First-principles data

| Crystal | Space group | Case | Method | Theoretical lowest direct bandgap [eV] | measured |
|---|---|---|---|---|---|
| monoclinic Ba2LaTaO6 | C2/m, no. 12 | - | HSE06 | 5.280 | - |
| trigonal Mg2Cd2Se3Te | P3m1, no. 156 | - | PBEsol | 0.894 | - |
| α-trisilicon tetranitride | P31c, no. 159 | - | AM05 | 4.657 | optical gap 5.6 eV (powder, diffuse reflectance edge) |
| tetragonal barium metatitanate | - | - | SCAN | 2.773 | smallest direct gap 3.05 eV (298 K, optical absorption) |
| rhombohedral trizinc tellurate | R3, no. 146 | biaxially strained by -3.6% in the (0001) plane, cell otherwise fixed | PBE+D3(BJ) | 1.484 | - |
| tetragonal Al2NP | P-4m2, no. 115 | - | HSE06 | 2.550 | - |
| tetragonal K3Ta2NbO9 | P4/mmm, no. 123 | [100], [001] shear strain component = +2.25% | PBE0@PBE | 4.706 | - |
| Sc2SeTe2 | - | free-standing 2D crystal, uniaxial strain of +3% in the sheet plane, transverse to the shortest primitive vector | HSE06 | 1.896 | - |
| CsKMgTe2 | P-4m2 | - | PBE0@PBE | 3.064 | - |
| C | Ia-3 | +2.4% biaxial strain in the (110) plane, other dimensions held | PBE0@PBE | 4.364 | unstrained C (diamond, Fd-3m): smallest direct gap 7.3 eV |
| monoclinic Ba2TeO5 | C2/c, no. 15 | - | HSE06@PBE | 4.142 | - |
| orthorhombic KScHf2O6 | Amm2, no. 38 | - | GW (G₀W₀@PBEsol) | 6.081 | - |